Computed values

Compound, Symmetry, Case, Functional, Remark, Result, experiment
AgAsO3, C2/c, +1.8% shear strain between [100] and [010], PBE0@PBE, -, computed energy band gap 3.00 eV, -
PbVP2O8, "C2/c, monoclinic", -, DFT-r2SCAN, -, largest local spin magnetic moment μ_spin 1.010 Bohr magnetons, -
Na2LiS3, "Amm2, orthorhombic", -, DFT-r2SCAN, -, hole effective mass (harmonic mean over directions) 0.892 m_0, -
TiRu3O8, "C2/m, monoclinic", -2% uniaxial strain along [001], r2SCAN+rVV10, -, N(E) within ~0.4 eV of EF 0.632 states/eV per atom, -
Mn2FeNi3, "Pmmm, orthorhombic", "-3% uniaxial strain along [100], other dimensions held", DFT-PBEsol, -, N(E) within ~0.2 eV of EF 1.241 states/eV per atom; spin polarization around the Fermi energy 24.43 %; largest local spin magnetic moment μ_spin 2.258 Bohr magnetons, -
YReIr2Si2, "Cmmm, orthorhombic", -, PET-OMat-S (machine-learned potential), -, compression modulus 202 GPa, -
Pd2Co3, I4/mmm, -, DFT-r2SCAN, -, magnetization M 1.27 Bohr magnetons per atom, -
GaPO4, "I-4, tetragonal", -, PET-OMAD-S+D3(BJ) (machine-learned potential), -, total energy with respect to the P3121 structure 14.06 meV per atom, -
GaAlAs2, P3m1, +1.5% biaxial strain in the (0001) plane, DFT-PBEsol, -, CBM effective mass 0.09 m_0, -
CdSnO2, "P4mm, tetragonal", -, rev-vdW-DF2, -, E_f -1.12 eV/atom, -
high quartz (SiO2), -, "-3.6% biaxial strain in the (11-20) plane, other dimensions held", SevenNet-l3i5+D3(BJ) (machine-learned potential), -, elastic strain energy 35.85 meV per atom; half-trace of the in-plane stress tensor (compression negative) -12.11 GPa, -
NaMgP, "P63mc, hexagonal", +1.5% biaxial strain in the (0001) plane, HSE06@PBE, -, computed energy band gap 1.69 eV, -
SbGaNAs, R3m, -, PBE+D3(BJ), -, mean atomic volume 19.3 Å^3/atom, -
NiWO4, "Cmmm, orthorhombic", spins ferromagnetic, optB88-vdW, -, mean atomic volume 10.7 Å^3/atom, NiWO4 (P2/c): volume 10.65 Å³/atom (diffraction)
ZrNbN2, "P4/mmm, tetragonal", -1.5% uniaxial strain along [100], PET-MAD-S 1.6 (machine-learned potential), -, "elastic strain energy 1.606 meV per atom; uniaxial stress (+ tensile, − compressive) -3.114 GPa", -
ScLuO3, "I4/mcm, tetragonal", -, vdW-DF-cx, -, "computed direct gap Eg,dir 0.799 eV", -
β-SbO2, -, +1.5% uniaxial strain along [100], AM05, -, "computed direct gap Eg,dir 2.277 eV", "unstrained SbO2 (Pna21): band gap 3.26 eV (powder, UV-vis absorption at room temperature)"
NbWO5, "I4mm, tetragonal", -, PET-OMat-S (machine-learned potential), -, lowest Γ-point phonon frequency excluding acoustic modes (imaginary reported as negative) -300.4 cm⁻¹, -
Pb2TiNbO6, "P4/mmm, tetragonal", at 2.5 GPa, PET-OMAD-S (machine-learned potential), -, mean atomic volume 12.5 Å^3/atom, -
InGaS2, "R3m, rhombohedral", +2% biaxial strain in the (0001) plane, PBE+D3(BJ), -, CBM effective mass 0.14 m_0, -
MoReS2Se2, "P-6m2, hexagonal", +1.2% biaxial strain in the (0001) plane, optB88-vdW, -, N(E) within ~0.2 eV of EF 0.455 states/eV per atom, -
SnAl2HfO6, "P4/mmm, tetragonal", -, HSE06@PBE, -, computed energy band gap 2.69 eV, -
TiMoS2Se2, "P3m1, trigonal", +1.5% biaxial strain in the (0001) plane, GFN1-xTB (tight binding), doubtful: it relaxed to a cell whose proportions differ from the given one's by over 8%, "computed direct gap Eg,dir 0.490 eV", -
YSc3AlN5, Imm2, -, DFT-r2SCAN, -, mean atomic volume 11.5 Å^3/atom, -